DFT results

Crystal  Space group  Case  Theory  Remark  net spin moment [μB per atom]  experimental value
Mn2Ga2Se5  -  two-dimensional structure, 2L, parallel orientation, Se eclipsing Se  LDA  -  1.05  -
MgNd2CoCd  P4/mmm  -  HSE06  -  1.30  -
Ta2Nb2Mn3Fe  Pmm2  SL with (m, n) = (4, 4)  GGA-PBEsol  doubtful: differences from other cells or methods may come from unequal k-meshes, smearings or other settings  0.08  -
SmCoSi  P4/nmm  -  PBEsol+SOC  -  1.99  -
Ti2AgAu  P2/m  4 + 4 superlattice  LDA  doubtful: the result may owe much to the strain of another method's geometry  0.33  -
Ti2Cu3  I4/mmm  -  GGA-PBEsol  -  0.16  -
TaCo2Al  Fm-3m  -  HSE06  -  0.50  saturation moment per atom 0.375 μB (L2_1)
Gd2Ni2SnGe  P-6m2  1 + 1 superlattice  SCAN+rVV10  -  2.38  -
Fe2CoGa  F-43m  -  r²SCAN  -  1.59  Fe2CoGa (L2_1, Fm-3m): saturation moment per atom 1.27 μB
PdNi2  P-3m1  -  r²SCAN  -  0.61  -
wolframite-type manganese molybdate  P2/c  -  r²SCAN  -  0.83  -
ErPdAsP  P4/nmm  -  MS1  -  0.64  -
CrHfCN  I-4m2  SL with (m, n) = (1, 1)  LDA  -  0.46  -
CeAuGe  P63mc  -  GGA-PBEsol  -  0.33  -
CoNiPt2  Pmmm  SL with (m, n) = (4, 4)  GGA-PBEsol  -  0.79  -
EuLiTeF  P4/nmm  -  PBEsol0  -  1.75  -
FeCo2Ir2ZnGa2  P4mm  SL with (m, n) = (1, 1)  vdW-DF2  -  0.58  -
TaNbCo8Cu2  P-4m2  SL with (m, n) = (1, 1)  GGA-PBEsol  -  0.38  -
LaCeCu2Si2  P-6m2  SL with (m, n) = (2, 2)  GGA-PBEsol  -  0.13  -
Ni3Pd3Cd2  P-3m1  SL with (m, n) = (2, 2)  HSE06  doubtful: the run may have ended in a false, metastable or unconverged electronic or spin state  0.32  -
Ir3PtCoNi  Pc  SL with (m, n) = (2, 2)  GGA-PBEsol  -  0.47  -
SmInTe2  R-3m  -  HSE06  -  1.46  -
TiWSi2O8  Pmm2  SL with (m, n) = (2, 2)  GGA-PBEsol  -  0.02  -
Mg4Co2Zn3Cd3  R-3m  1 + 1 superlattice  HSE06  -  0.29  -
Sr2MnZnO2SeS  P3m1  2 + 2 superlattice  N12-SX  -  0.62  -
MnCo2Sn  Fm-3m  -  SOGGA  -  1.25  saturation moment per atom 1.27 μB (saturation magnetisation)
TiNbFe3Pt3  Pmm2  SL with (m, n) = (1, 1)  GGA-PBEsol  -  0.56  -
FeRhPt  I4mm  -  LDA  not the ground state  0.85  -
Pd2Pt2CoNi  P4mm  SL with (m, n) = (1, 1)  LDA  -  0.65  -
Mn2N  Pnnm  -  GGA-PBEsol  -  1.19  -
Fe4RbKSe4  P4/nmm  2 + 2 superlattice  HSE06  -  1.40  -
Li2MnBr2Cl2  Pmm2  SL with (m, n) = (2, 2)  GGA-PBEsol  -  0.71  -